Computed values

compound  symmetry  system  method  remark  highest optical phonon frequency at Γ [cm^-1]  measured
CoTlSi  P21/m  -  DFT-LDA  without LO-TO splitting  416  -
SrAuSi  P-6m2  -  hybrid DFT (HSE06)  without LO-TO splitting  273  -
Ca4PbTeSe4  I4/m  -  PET-OMAD-S (machine-learned potential)  without LO-TO splitting  197  -
Cs2Pd2PtSe4  Fmmm  -  DFT (r2SCAN)  without LO-TO splitting  239  -
Ga  R-3m  -  DFT (PBEsol)  without LO-TO splitting  276  Ga (Cmce): highest zone-centre phonon 246 cm⁻¹ (Raman scattering)
BaMgO2  P4/nmm  -  AM05  without LO-TO splitting  542  -
Lu2Hf2O7 (lutetium hafnate)  C2/m  -  r²SCAN+D3(BJ)-ATM  without LO-TO splitting  885  -
Li2CrOF5  Cm  -  DFT (r2SCAN)  without LO-TO splitting  1052  -
Heusler Co2MnGa  Fm-3m  +1.5% uniaxial strain along [111]  hybrid DFT (HSE06)  doubtful; without LO-TO splitting  253  Co2MnGa (Fm-3m): highest zone-centre phonon 260 cm⁻¹ (film, room-temperature infrared reflectance and transmittance)
Co5Pd  P-3m1  at 10 GPa  MEAM (force field)  without LO-TO splitting  340  -
AgCd2InS4  I-42m  -4.5% biaxial strain in the (001) plane, other dimensions held  DFT (r2SCAN)  without LO-TO splitting  351  -
Sn3Ge3C4  R3m  -  DFT (r2SCAN)  without LO-TO splitting  905  -
LaZr2Ir2  I4/mmm  at 1 GPa  hybrid DFT (HSE06)  without LO-TO splitting  230  -
VMoSi  Ima2  -  DFT (PBEsol)  without LO-TO splitting  507  -
AgHg2Ga  R3m  -  DFT (r2SCAN)  without LO-TO splitting  142  -
MgCdZnO3  P3m1  -  PBEsol+D3  without LO-TO splitting  593  -